Computed values

PdNiGe in P4/nmm, (001) surface, 6.2 Å film
functional: DFT (PBE)
remark: doubtful
electronic density of states near the Fermi level (within about 0.2 eV): 0.086 states/eV per atom

(100)-oriented tetragonal SnPb2Se3 surface in I4/mmm, 8.6 Å film
functional: r²SCAN+rVV10
valence band maximum below the vacuum level: 4.74 eV

BN in P-6m2
functional: rVV10
polycrystalline shear modulus in the Voigt-Reuss-Hill approximation: 92.80 GPa
modulus of elasticity (Hill average): 226.8 GPa
elastic stiffness c11: 864.8 GPa
elastic stiffness c12: 190.6 GPa
elastic stiffness c13: -1.11 GPa
elastic stiffness c33: 36.45 GPa
experiment: BN (phase not stated): Young's modulus 85.5 GPa (ceramic, 298 K, parallel to grain); BN (zincblende, F-43m): shear modulus 399 GPa (single crystal, Brillouin scattering)

trigonal Sn2ZnPt in P-3m1
functional: PET-OMAD-S (machine-learned potential)
formation energy per atom: -0.36 eV atom⁻¹

(010)-oriented monoclinic Ge5SSe2Te2 surface in Cm, 4.0 Å film
functional: MACE-MPA-0 (machine-learned potential)
γ_surf: 0.13 J/m²

tetragonal WGeSi in I4mm
functional: DFT (PBEsol)
cell parameter a: 3.256 Å
c-axis length: 8.005 Å

(10-10)-oriented hexagonal TaN surface in P63/mmc, 7.5 Å film
functional: DFT (PBEsol)
γ_surf: 2.48 J/m²

trigonal Mn2CaPAs in P3m1, point defect Sr_Ca, 1 in 6
functional: DFT-LDA
cell parameter a: 3.753 Å
c-axis length: 6.799 Å
average distance from the dopant site to its 6 nearest neighbors: 2.946 Å
relative change in mean atomic volume: 1.274 %

La2FeO2S2 in C2/m, (010) surface, 3.9 Å film
functional: DFT (PBEsol)
mean nearest-neighbor separation: 2.121 Å
film thickness measured between the outermost atomic centers: 2.280 Å
shortest nearest-neighbor distance: 1.902 Å

cubic CsPbCl3 in Pm-3m
functional: DFT (PBE)
conduction-band effective mass: 0.29 mₑ

SiO2, (0001)-cut slab, about 9 Å thick, with Se for the outermost O
functional: DFT (PBE)
computed min. direct gap: 2.438 eV

(001)-oriented monoclinic Bi2In2Ni3 surface in C2/m, 15.4 Å film
functional: DFT (PBE)
electronic density of states near the Fermi level (within about 0.2 eV): 0.505 states/eV per atom

(110)-oriented half-Heusler NiLuSb surface, 10.9 Å film
functional: r2SCAN meta-GGA
remark: doubtful: it includes the strain energy of another functional's geometry
γ_surf: 1.46 J/m²

trigonal Al2SrSi2 in P-3m1
functional: WC
electronic density of states near the Fermi level (within about 0.2 eV): 0.143 states/eV per atom

W3Mo2 in C2/m, (001) surface, 14.9 Å film
functional: PW91
remark: doubtful: it includes the strain energy of another functional's geometry
γ_surf: 3.25 J/m²

rhombohedral Ti3HfLa4O14 in R-3m
functional: DFT (PBEsol)
formation energy per atom: -3.48 eV atom⁻¹